Benchmark for Pa3P4 (I-43d)

Lattice constant a. Measurements give 8.242 Å (diffraction). Calculations give 8.292 Å with r2SCAN meta-GGA.

Volume. Experiment gives 20.00 Å³/atom (diffraction). Calculations give 20.37 Å³/atom with r2SCAN meta-GGA.